Compound	Space group	System	Theory	Volume [Å³ per atom]	measured
RbFe2P2	I4/mmm	-	DFT-r2SCAN	20.7	-
Co₃HfB₂	Cmmm	nonmagnetic calculation	DFT-PBE	10.2	Co3HfB2 (P6/mmm): volume = 10.27 Å³/atom (diffraction)
InAg₂Li₄	C2/m	-	r²SCAN+rVV10	16.7	-
IrLi₄O₅	I4/m	-	DFT-PBE	9.5	-
Co₃RhO₈H₄	Pmc2₁	nonmagnetic calculation	r²SCAN+U+rVV10	8.2	-
GdPt8	R-3m	-	DFT-PBE	18.5	-
weberite-type TaLa₃O₇	Cmcm	-	r²SCANh	14.9	-
Hg₅TlCl₁₁	C2/m	-	DFT-PBE	32.6	volume = 27.67 Å³/atom (diffraction)
NaCs₃Te	Pnma	nonmagnetic calculation	DFT-PBE	78.8	-
hexagonal TiB₂	-	-	r²SCAN+rVV10	8.5	volume = 8.59 Å³/atom (diffraction)
MnSbClF₄	P1̄	-	r²SCAN+rVV10	16.9	-
Rh₃Mn₄Te₄	P4̄3m	-	DFT-r2SCAN	20.4	-
EuPb₃Cl₈	R3̄m	-	r²SCAN+rVV10	30.0	-
SCl₂·H₂O	P2₁	-	r²SCAN+D4	18.8	-
RuSi2P4	Cm	-	DFT-r2SCAN	16.4	-
Mg₃LaAs₃	R3m	-	r²SCAN+rVV10	23.5	-
Mg3Fe2H14	P-3	-	DFT-r2SCAN	7.0	-
ReRuO₄	Pc	-	DFT-r2SCAN	10.7	-
AsH₄Cl₂P	P1	-	DFT-r2SCAN	18.5	-
Eu2GeO4	I4/mmm	-	r²SCAN+rVV10	12.7	-
SrScF5	C2/c	-	DFT-r2SCAN	17.1	-
Ag₃LiO₂	Ibam	-	r²SCAN+rVV10	13.7	volume = 14.10 Å³/atom (diffraction)
EuCuTeF	P4/nmm	-	r²SCAN+rVV10	19.8	-
ordered EuI₁.₅Cl₀.₅	Pmc2₁	-	r²SCAN+rVV10	33.0	-